Calculated properties

compound, space group, case, functional, remark, result, experimental value
TaHfWMo, F-43m, -, PBEsol, -, lowest zone-center optical phonon frequency (negative if imaginary) 157.6 cm⁻¹; λ 0.654; conduction-electron mean free path at 300 K 5.295 nm, -
MgSnAs2, Pna21, -, PET-MAD-S 1.6 (machine-learned potential), -, cell volume per atom 28 Å³ per atom, -
BaCN2, "R-3m, #166", -1% equibiaxial strain in (0001), evGW0@r2SCAN, -, calculated Eg 4.7 eV, -
MgHgZn3Se5, R3m, -, HSE06, -, calculated Eg 1.3 eV, -
Sc2SbBi, "P6_3/mmc, #194", pressure: 1.5 GPa, HSE06, -, calculated Eg 0.0 eV, -
Ta2CN, "P3m1, #156", -2% equibiaxial strain in (0001), PBEsol, -, lowest zone-center optical phonon frequency (negative if imaginary) 71.21 cm⁻¹, -
AgO, "P4_2/mmc, #131", -, MACE-MPA-0 (machine-learned potential), -, cell volume per atom 15 Å³ per atom, AgO (C2/c): volume 13.31 Å³/atom (diffraction)
Mo2BSi, "P6_3/mmc, #194", -, PET-OMat-S (machine-learned potential), -, lowest zone-center optical phonon frequency (negative if imaginary) 130.8 cm⁻¹, -
WMgO4, "Cmcm, #63", -, PBEsol, -, K0 60 GPa, "WMgO4 (wolframite, P2/c): bulk modulus 160 GPa (powder, high-pressure x-ray diffraction)"
Ta3MoW4, P4/mmm, -, vdW-DF3-opt1, -, heat of formation -0.1 eV/atom, -
AlYO3, "Imma, #74", -1% [100] uniaxial strain, r2SCAN, -, static dielectric constant 21, "unstrained AlYO3 (Pnma): static permittivity 16 (300 K, at 10 GHz)"
NbTa3N4, "Pmm2, #25", -, SevenNet-0 (machine-learned potential), -, lowest zone-center optical phonon frequency (negative if imaginary) 113.0 cm⁻¹, -
Mg3SeS2, "Cmcm, #63", -, PET-OMAD-S (machine-learned potential), -, enthalpy of mixing ΔH_mix from the P63/mmc end members MgSe and MgS 9.289 meV per atom, -
YTiGe, P4/nmm, -, PBEsol+DMFT, -, largest local d moment surviving at long times in the paramagnet 0.358 μ_B; largest instantaneous d-shell moment m_inst 1.667 μ_B; mass enhancement m*/m 1.254, -
CsCl2, "C2/m, #12", fixed CsBr2 cell, PBEsol, -, lowest zone-center optical phonon frequency (negative if imaginary) 21.79 cm⁻¹, -
W4TaHf, "Cmmm, #65", fixed TiTaW4 cell, r2SCAN, -, room-temperature resistivity 7 μΩ cm, -
Sn2Ge3SeTe4, "R3m, #160", -0.8% equibiaxial strain in (11-20), r2SCAN+rVV10, -, unit-cell edge length a 4.212 Å; lattice constant c 54.04 Å; calculated density 6.231 g/cm³; ⟨dNN⟩ 2.858 Å; shortest Sn–X distance (X in the first shell) 2.822 Å; longest Sn–neighbour distance in the first coordination sphere 3.245 Å, -
Zn3CaBa2O3S3, "R3, #146", -1.5% equibiaxial strain in (0001), MACE-MPA-0 (machine-learned potential), -, cell volume per atom 20 Å³ per atom, -
NbScCa2O6, "Fm-3m, #225", -, LDA, doubtful: it includes the strain energy of another functional's geometry, heat of formation -3.3 eV/atom, -
B2AsP, "P-4m2, #115", -, HISS, -, cell volume per atom 12 Å³ per atom, -
MgO, "P4_2/mnm, #136", -0.5% [110] uniaxial strain, r2SCAN, -, cell volume per atom 12 Å³ per atom, "unstrained MgO (Fm-3m): volume 9.33 Å³/atom (298 K, diffraction)"
PtPd5V2, "I4/mmm, #139", -, r2SCAN, not the ground state, heat of formation -0.3 eV/atom, -
HfZrSnS6, R3, at 2 GPa, rVV10, -, cell volume per atom 22 Å³ per atom, -
Y4Te3SeS3, "C2, #5", -, TM, -, heat of formation -1.8 eV/atom, -
Hf3S5Se, "Cm, #8", -, rVV10, without LO-TO splitting, ω_max(Γ) 317 cm⁻¹, -
AlGa4Ni6Si, "I4/mmm, #139", -, PBEsol, -, lowest zone-center optical phonon frequency (negative if imaginary) 94.46 cm⁻¹, -
Hf5Ti2C7, "R3m, #160", -, r2SCAN, -, heat of formation -0.5 eV/atom, -
Ba2AgCu2, R-3m, -, SOGGA, doubtful, D(E) averaged from about 0.2 eV below to about 0.2 eV above EF 0.705 states/eV per atom, -
Al2B, "P6_3/mmc, #194", -, SCAN+rVV10, doubtful, D(E) averaged from about 0.2 eV below to about 0.2 eV above EF 0.373 states/eV per atom, -
LiIn2AsTe2, I-4m2, -, HSE06, -, calculated minimum vertical band gap 1.347 eV, -
NiPdLa2Sb2, "P-6m2, #187", -, PET-OMat-S (machine-learned potential), without LO-TO splitting, ω_max(Γ) 199 cm⁻¹, -
Lu2S2Te, P-3m1, on the lattice of La2S2Te, optB88-vdW, doubtful: the cell isn't fully relaxed, calculated minimum vertical band gap 1.994 eV, -